Calculated properties

Calculations on a neutral Zn vacancy (site 2 of 3) in HgZn5Te6 (P-4m2) (24-atom cell) with DD-r²SCANH (remark: doubtful: the moment doesn't fit the electron count, so bands are partly filled on this k-mesh) yield a calculated largest energy gap near the Fermi level of 1.158 eV, a calculated electronic gap between occupied and empty levels of 0.000 eV, a total magnetization of the cell of 1.25 Bohr magnetons and a max. atomic spin moment ms of 0.271 Bohr magnetons.
Calculations on a neutral native Cd interstitial (Cd_{i}) in cadmium sulphide (No. 186) (calculated in a cell of 32 atoms) with MN12-SX yield a calculated largest energy gap near the Fermi level of 1.004 eV and a calculated electronic gap between occupied and empty levels of 0.296 eV. Experiment gives undoped CdS (β, zincblende, F-43m) a band gap of 2.5 eV.
Calculations on Ca substituting for Lu in Lu2MnSe4 (I41/amd) (1 in 8) with GGA-PBEsol yield a calculated largest energy gap near the Fermi level of 0.478 eV and a calculated electronic gap between occupied and empty levels of 0.000 eV.
Calculations on P replacing O (P_{O}) (4-fold site) in monoclinic Ba2BiTaO6 (1 of 18 replaced) with HSE yield a calculated largest energy gap near the Fermi level of 2.102 eV, a calculated electronic gap between occupied and empty levels of 1.340 eV, a total magnetization of the cell of 1 Bohr magnetons and a max. atomic spin moment ms of 0.561 Bohr magnetons. Measurements on Ba2BiTaO6 (R-3) find a band gap of 3.2 eV (film, 40 nm, optical absorption).
With r²SCAN+D3(BJ)-ATM, we obtain for a neutral He interstitial in Sc5CuS8 (F-43m) (28-atom cell) a calculated largest energy gap near the Fermi level of 1.186 eV and a calculated electronic gap between occupied and empty levels of 1.186 eV.
Calculations on CaInVF6 (No. 149) with MS-PBEl (remark: doubtful) yield a calculated largest energy gap near the Fermi level of 2.444 eV.
With HSE, we obtain for stannite Cu2CdSnSe4 (I-42m) (remark: doubtful) a calculated largest energy gap near the Fermi level of 0.633 eV. Experiment gives it a band gap of 0.9 eV.
With LC-ωPBE, we obtain for Zr replacing Sn (Zr_{Sn}) in stannite-type CZTSe (1 of 5 replaced) a calculated largest energy gap near the Fermi level of 5.702 eV and a calculated electronic gap between occupied and empty levels of 5.702 eV. In experiments on undoped Cu2ZnSnSe4 (I-4), the band gap is 1.0 eV (direct).
Calculations on P replacing N (P_{N}) in beta-TaNO (No. 14) (1 of 16 replaced) with r²SCAN (remark: doubtful: the cell isn't fully relaxed) yield a calculated largest energy gap near the Fermi level of 1.558 eV and a calculated electronic gap between occupied and empty levels of 1.558 eV. Experimentally, undoped TaNO (P21/c) has an optical gap of 2.4 eV (at an unstated temperature, by diffuse reflectance).
Calculations on CaPb4S5 (No. 87) with HSE yield a calculated largest energy gap near the Fermi level of 1.658 eV and a calculated electronic gap between occupied and empty levels of 1.658 eV.
With vdW-DF-cx, we obtain for kesterite-type Ag2ZnGeSe4 a calculated largest energy gap near the Fermi level of 0.203 eV and a calculated electronic gap between occupied and empty levels of 0.203 eV.
With r²SCAN, we obtain for Ge replacing N (Ge_{N}) (next to 3 Al and 1 In) in InAl4N5 (No. 82) (1 of 20 replaced) a calculated largest energy gap near the Fermi level of 1.091 eV and a calculated electronic gap between occupied and empty levels of 0.492 eV. When Al0.8In0.2N (alloy, P63mc) is measured, the band gap is 4.24 eV (film, along c, 300 K, spectroscopic ellipsometry).
With r²SCAN, we obtain for La substituting for Sr (site 3 of 3) in BaSr7Ti8O24 (Pm-3m) (1 in 7) a calculated largest energy gap near the Fermi level of 2.474 eV and a calculated electronic gap between occupied and empty levels of 0.000 eV.
Calculations on As replacing O (As_{O}) (site 2 of 4) in Ti3SnO8 (No. 3) (1 of 16 replaced) with AM05 (remark: doubtful) yield a calculated largest energy gap near the Fermi level of 0.820 eV.
With HSE, we obtain for Hg2Zn2OF6 (No. 227) a calculated largest energy gap near the Fermi level of 2.571 eV and a calculated electronic gap between occupied and empty levels of 2.571 eV.
Calculations on Se replacing O (Se_{O}) in Ba2ZrSnO6 (No. 225) (1 of 24 replaced) with r²SCAN yield a calculated largest energy gap near the Fermi level of 3.790 eV and a calculated electronic gap between occupied and empty levels of 3.790 eV. In experiments on undoped BaZr0.5Sn0.5O3 (alloy, Pm-3m), the band gap is 4.2 eV (UV-vis diffuse reflectance at room temperature).